Compound  Symmetry  Case  Method  Remark  Result  expt.
monoclinic Cl1 F2 Li1  C2/m, #12  -  GGA-PBEsol  -  mean distance from the Li site to its 6 nearest neighbours 2.124 Å  -
monoclinic As1 Co1 O4  C2/m, #12  +2.4% equibiaxial strain in (100)  r²SCAN+D3(BJ)  -  lattice constant a 10.14 Å; lattice constant b 2.892 Å; lattice constant c 4.955 Å; density 5.154 g/cm³; mean distance to the nearest neighbour 1.870 Å; shortest distance from As to its first shell of neighbours 1.825 Å  -
tetragonal Ba2 Br2 Mg1 S2  I4/mmm, #139  -  DFT-LDA  -  calculated smallest direct gap 2.659 eV  -
monoclinic Au2 Pb1 Sb2  C2/m, #12  -  GGA-PBEsol  -  density of states within about 0.4 eV of the Fermi level 0.502 states/eV per atom; highest zone-centre vibration of the computed cell 127.6 cm⁻¹  -
rhombohedral Pd3 Pt1 Sr2  R-3m, #166  -  OFR2  -  energy of formation -0.69 eV/atom  -
MgHfIrAl  F-43m  -  vdW-DF3-opt1  -  energy of formation -0.63 eV/atom  -
Mg3CdCu2  P4/mmm  -  HSE  doubtful: it relaxed to a cell whose proportions differ from the given one's by over 8%  density of states within about 0.2 eV of the Fermi level 0.231 states/eV per atom  -
hexagonal Cd1 K1 P1  P63/mmc, #194  -  GGA-PBEsol  without LO-TO splitting  top optical phonon 279 cm-1  -
rhombohedral Ca1 La1 N1 S1  R3m, #160  -  r²SCAN  doubtful  hole mass (harmonic mean over directions) 2.323 m_e  -
triclinic B2 Ba2 S5  P1, #1  -  GGA-PBEsol  -  hole mass (harmonic mean over directions) 1.040 m_e; shear modulus (Hill average) 8.98 GPa; Young's modulus (Hill average) 23.48 GPa; highest zone-centre vibration of the computed cell 922.7 cm⁻¹; Poisson's ratio (Hill average) 0.307; longitudinal speed of sound in a polycrystal 3.248 km/s  -
tetragonal Pd1 Zr1  P4/nmm, #129  in the unit cell of TaPd  AM05  doubtful  mean Fermi velocity 3.551 10⁵ m/s  -
rhombohedral Cd1 S4 Zn3  R3m, #160  pressure: 0.5 GPa  HSE12  -  calculated band gap 3.04 eV  Cd0.25Zn0.75S (alloy, P63mc): band gap = 3.2 eV (film, optical absorption)
hexagonal Al1 Cu1 S2  P63/mmc, #194  -1.2% uniaxial deformation along [11-20]  vdW-DF-C09  -  calculated smallest direct gap 1.588 eV  unstrained Al1 Cu1 S2 (I-42d): band gap = 3.5 eV (optical absorption and thermoreflectance)
tetragonal Cd2 O1 Se1  I-42d, #122  -  WC  -  volume 21.3 Å³/atom  -
Ca4ScGa5O13  I-4  -  r²SCAN  doubtful  hole mass (harmonic mean over directions) 6.485 m_e  -
Tl6Si5  R-3c  -  GGA-PBEsol  without LO-TO splitting  top optical phonon 409 cm-1  -
tetragonal S1 Se1 Te2 Zn4  I-42m, #121  -  DFT-LDA  -  hole mass (harmonic mean over directions) 0.206 m_e; shear modulus (Hill average) 29.39 GPa; Young's modulus (Hill average) 76.62 GPa; elastic constant C11 90.74 GPa; elastic constant C12 52.81 GPa; elastic constant C13 52.17 GPa  -
tetragonal Pt1 Rh2 Ti3  P4/mmm, #123  -  r²SCAN  -  resistivity times mean free path, ρλ (along c) 7.042 10⁻¹⁶ Ω m²  -
monoclinic Ba1 Ca1 S4 Si1  P21/m, #11  -  HSE  -  calculated band gap 3.67 eV  -
tetragonal Be1 Li1 P1  P4/nmm, #129  +0.75% uniaxial deformation along [001]  DFT-LDA  -  mean electron mass 0.33 m_e  -
triclinic Ag2 H1 P1 S4  P1, #1  -  r²SCAN  -  static permittivity 8.6  -
Cu2SnGeTe4  Fmm2  on the lattice of Na2SnGeTe4  EV93  -  density of states within about 0.2 eV of the Fermi level 0.378 states/eV per atom  -
trigonal C2 Ta2 Ti1 W1  P3m1, #156  -  HSE  doubtful: it includes the strain energy of another functional's geometry  energy of formation -0.64 eV/atom  -
tetragonal Cd4 K1 Sb3  P4/mmm, #123  -  MS0  -  energy of formation -0.18 eV/atom  -